Simulation summary

With hybrid DFT (HSE06), we obtain for KAuSe₂O₈ [P1̄] (remark: doubtful) an electron band mass of 4.63 mₑ. With r²SCAN+D3(BJ), we obtain for Zr₃PtS₈ [P3̄m1] an electron band mass of 0.65 mₑ. Calculations on C₄H₁₀ [P2₁/c] (at 4 GPa) with HSE06+D3 (remark: doubtful) yield an electron band mass of 1.87 mₑ. Calculations on Se [C222₁] (-1% uniaxial strain parallel to [010]) with HSE12 yield an electron band mass of 0.69 mₑ. In the lab, Bi2O2Se (I4/mmm) shows an electron mass of 0.37 m_e (along c). With DFT (r2SCAN), we obtain for Bi₂O₂Se [I4/mmm] an electron band mass of 0.19 mₑ. With r²SCAN+rVV10, we obtain for C₁₈H₄F₄N₄S₄ [P1̄] (at 2 GPa) (remark: doubtful) an electron band mass of 1.49 mₑ. With DFT (r2SCAN), we obtain for rhombohedral perovskite BiAlO₃ (+2% (101̄0) biaxial strain, out-of-plane dimension fixed) an electron band mass of 0.37 mₑ. Calculations on BaLaCuS₃ [Cmcm] with DFT (PBEsol) yield an electron band mass of 0.70 mₑ. Calculations on Ca3STe2 [P-3m1] with DFT (r2SCAN) yield an electron band mass of 0.39 mₑ. Calculations on LiIn₅S₄Se₄ [P4̄2m] (-1% uniaxial strain parallel to [110]) with DFT (r2SCAN) yield an electron band mass of 0.19 mₑ. With DFT (LDA), we obtain for Ba₃Pb₅O₈ [I4mm] (remark: doubtful: it relaxed to a cell whose proportions differ from the given one's by over 8%) an electron band mass of 0.85 mₑ. With DFT (r2SCAN), we obtain for alpha-Zn₂V₂O₇ (at 3 GPa) (remark: doubtful) an electron band mass of 2.35 mₑ. Calculations on YSc₂Al₃N₆ [Cm] with DFT (r2SCAN) yield an electron band mass of 0.37 mₑ. With DFT (r2SCAN), we obtain for CuZnHgBS₄ [I4̄] (cell parameters taken from CuZnHgBSe₄) an electron band mass of 0.11 mₑ. With r²SCAN+D3(BJ), we obtain for Ca₂SOCl₂ [C2] (remark: doubtful) an electron band mass of 0.72 mₑ. Calculations on AgTaO₃ [C2/m] (at 6 GPa) with SCAN yield an electron band mass of 0.51 mₑ. Calculations on NaGeBiTe₃ [P3m1] (+2% uniaxial strain parallel to [0001]) with rMGGAC yield an electron band mass of 0.26 mₑ. With DFT (r2SCAN), we obtain for LiAgC2 [P-6m2] (+3% biaxial strain in the (0001) plane) an electron band mass of 0.35 mₑ. Calculations on LiGaSnSe₄ [Ama2] with DFT (PBEsol) (remark: doubtful: the gap is so narrow that the bands may be inverted) yield an electron band mass of 0.12 mₑ. With DFT (LDA), we obtain for SrHfGe2O6 [F-43m] (remark: doubtful) an electron band mass of 0.36 mₑ. Calculations on C12H32N2S9 [C2] with rVV10 (remark: doubtful) yield an electron band mass of 4.30 mₑ. Calculations on vacancy-ordered double perovskite Cs₂TeBr₆ (-0.75% uniaxial strain parallel to [001]) with hybrid DFT (HSE06) yield an electron band mass of 0.48 mₑ. Calculations on 2H-BaNiO₃ [P6₃/mmc] (under biaxial strain of -2% in the (112̄0) plane) with hybrid DFT (HSE06) yield an electron band mass of 1.33 mₑ. Calculations on SnSeO₅ [C2/c] (at 6 GPa) with optB88-vdW yield an electron band mass of 0.60 mₑ.